Calculated properties

1. orthorhombic Sb2Se3 in Pnma, +2% uniaxial strain along [001]: rVV10 (remark: without LO-TO splitting) highest phonon wavenumber at q = 0 (without LO–TO splitting) 207 cm^-1; vs measured: Sb2Se3 (Pnma): highest zone-centre phonon 213 cm⁻¹ (at 300 K, by Raman spectroscopy, on a single crystal)
2. SnSi2O6 in C2: DFT (PBEsol) formation energy -2.4 eV per atom